Computed values

Within r2SCAN+U, BaSrNiWO₆ (F-43m, cubic) is found to have a bulk modulus of 150 GPa.
Within DFT (r2SCAN), LaCu₂In (Fm-3m, cubic) is found to have a formation energy of -0.29 eV per atom.
Within r2SCAN+rVV10, AgCd₂ScSe₂S₂ (Cm, monoclinic) is found to have a density of 4.79 g/cm³, an energy above competing phases of 144 meV/atom and a cohesive energy of 3.65 eV/atom.
A (201) slab of AgSbS (Pnma, orthorhombic) was studied in r2SCAN+rVV10, where its surface energy equals 0.44 J/m².
Li₂ZrI₆ (P-31c, trigonal) (no spin) was studied in r2SCAN+rVV10, where its density equals 4.75 g/cm³ and its cohesive energy equals 3.18 eV/atom.
Within DFT (r2SCAN), Ag₁₆CuHg₇Si₈O₃₂ (P2, monoclinic) (remark: the magnetic order is undecided) is found to have a largest atomic moment of 0.65 μB, a magnetisation of 0.01 T and a lead of parallel spins over the best other order of 0.0 meV per magnetic atom.
Ga₂AlN₃ (Cmc2₁, orthorhombic) was studied in G0W0 with spin-orbit coupling, where its calculated band gap equals 4.42 eV. Experiment gives Ga2AlN3 (alloy, P63mc) a band gap of 4.09 eV (film, photoluminescence peak).
Within r2SCAN+rVV10, a (113) slab of Hg₄In₅Se (R-3m, rhombohedral) is found to have a work function of 4.07 eV.